* wurtzite CdS [P63mc]: rVV10 harmonic mean of the directional hole effective masses 0.274 mₑ [measured: hole mass = 0.8 m_e (300 K)]
* hexagonal ZnAl₂GeO₆ [P6̄m2]: DFT-r2SCAN heat of formation -2.2 eV/atom
* orthorhombic CoPt₃Si₈ [Cmmm], on the lattice of CoNi3Si8: DFT-r2SCAN density of electronic states g(E) within roughly 0.4 eV on either side of the Fermi level 0.106 states/eV per atom
* trigonal YSc₃Al₂N₆ [P3m1], P3m1 order with 25% unlike pairs: revTPSS (remark: doubtful: it includes the strain energy of another functional's geometry) heat of formation -1.6 eV/atom
* hexagonal Sc₂GaAlO₆ [P6̄m2], -3.6% biaxial strain in the (11-20) plane, other dimensions held: DFT-PBEsol average in-plane stress (tensile positive) -18.77 GPa
* double perovskite Rb₂AgSbCl₆, +1.2% biaxial strain in the (111) plane: DFT (LDA) theoretical E_g^dir 2.150 eV
* monoclinic CoPtNi₂ [P2/m]: EAM (force field) atomic volume 12 A^3/atom
* AlGaP2 [Pmmn]: DFT-PBEsol (remark: doubtful) density of electronic states g(E) within roughly 0.2 eV on either side of the Fermi level 0.447 states/eV per atom
* rhombohedral Bi₂RuFeO₆ [R3], -1.6% uniaxial strain along [0001]: DFT-r2SCAN atomic volume 12 A^3/atom
* Nb2CN [Pmmn], +2% uniaxial strain along [001], other dimensions held: DFT-PBEsol density of electronic states g(E) within roughly 0.2 eV on either side of the Fermi level 0.421 states/eV per atom, E_strained − E_unstrained 6.484 meV per atom, σ_uniaxial (tensile > 0) 9.854 GPa
* orthorhombic MgGeO₂ [Pmn2₁]: SevenNet-0 (machine-learned potential) (remark: doubtful: it relaxed to a cell whose proportions differ from the given one's by over 8%) heat of formation -1.8 eV/atom
* 4H-SiC [P63mc], +3% uniaxial strain along [0001]: DFT-PBEsol conduction-band effective mass 0.34 mₑ [measured: unstrained SiC (4H, P63mc): electron mass = 0.36 m_e (300 K)]
* fcc iridium: SCAN atomic volume 14 A^3/atom [measured: volume = 14.15 Å³/atom (diffraction)]
* tetragonal Mn₂Co₃Ni₃ [P4̄m2], +2% uniaxial strain along [001], other dimensions held: DFT-PBE theoretical energy gap 0.0 eV
* hexagonal niobium phosphide [P6̄m2]: DFT-PBE atomic volume 16 A^3/atom
* TbIn2Ga [Fm-3m]: DFT-PBEsol net magnetic moment μ 1.4 μB/atom
* orthorhombic Hf₃SnO₈ [Immm]: DFT-r2SCAN total (electronic + ionic) dielectric constant 22 [measured: Hf3SnO8 (alloy, Pbcn): static permittivity = 13 (dielectric measurement)]
* rhombohedral PbSnBr₆ [R3]: PBE+D3(BJ) bulk elastic modulus 12 GPa
* NdOCl [Cmme], -1% uniaxial strain along [100]: DFT-PBE net magnetic moment μ 0.0 μB/atom
* rhombohedral Ru₂IrNiSi₈ [R3m]: DFT-r2SCAN density of electronic states g(E) within roughly 0.4 eV on either side of the Fermi level 0.348 states/eV per atom
* trigonal GeSi₃O₈ [P3], +1.6% uniaxial strain along [0001]: PBE+D3(BJ) theoretical energy gap 4.6 eV
* orthorhombic HfZrNiSi₄ [Cmcm]: DFT-PBE maximum site-projected spin moment 0.000 Bohr magnetons
* tetragonal Al₂AsN [P4/mmm], -3% uniaxial strain along [100]: PBE+D3(BJ) (remark: without LO-TO splitting) highest optical phonon frequency at Γ 477 1/cm
* ZrSnS4, sheet: DFT-PBE ⟨d_NN⟩ 2.571 Å, z_max − z_min of the atomic positions 2.931 Å, lattice parameter a 3.677 Å, cell parameter along the b axis 6.477 Å, mean distance between the zirconium site and the 6 closest atoms 2.590 Å
* trigonal PbSi₃C₂Ge₂ [P3m1]: DFT-r2SCAN mass density 5.732 g/cm³, ⟨d_NN⟩ 2.149 Å, lattice parameter a 3.190 Å, c 15.15 Å, mean distance between the Pb site and its first-shell neighbors 2.449 Å
* gallium selenide, sheet: DFT-PBEsol EA 3.8 eV
* rocksalt titanium nitride, +1.6% uniaxial strain along [001], other dimensions held: MEAM (force field) E_strained − E_unstrained 4.759 meV per atom, σ_uniaxial (tensile > 0) 9.718 GPa
* tetragonal hydrogen sulfide [P4₂nm]: r2SCAN+D3(BJ) (remark: doubtful) harmonic mean of the directional hole effective masses 1.324 mₑ
* Ta2O5 [Pbam]: DFT-PBE (remark: doubtful: it includes the strain energy of another functional's geometry) heat of formation -2.9 eV/atom [measured: Ta2O5 (β): formation enthalpy = -489 kcal/mol (powder, 298.15 K, combustion bomb calorimetry)]
* hexagonal GST-147 [P3̄m1], +2.4% biaxial strain in the (0001) plane, other dimensions held: HSE06@PBE (remark: doubtful: the step to a band edge, which was taken from another method's bands, may not hold here) theoretical energy gap 0.3 eV [measured: GeSb4Te7 (amorphous): optical gap = 0.5 eV (film, optical transmission)]
* tetragonal divanadium nitride [I4₁/amd]: LDA (VWN) density of electronic states g(E) within roughly 0.2 eV on either side of the Fermi level 0.857 states/eV per atom
* orthorhombic TaMn₃Zn₄ [Cmmm]: DFT-PBEsol density of electronic states g(E) within roughly 0.2 eV on either side of the Fermi level 0.642 states/eV per atom, spin polarisation in the vicinity of the Fermi level -14.45 %, maximum site-projected spin moment 2.865 Bohr magnetons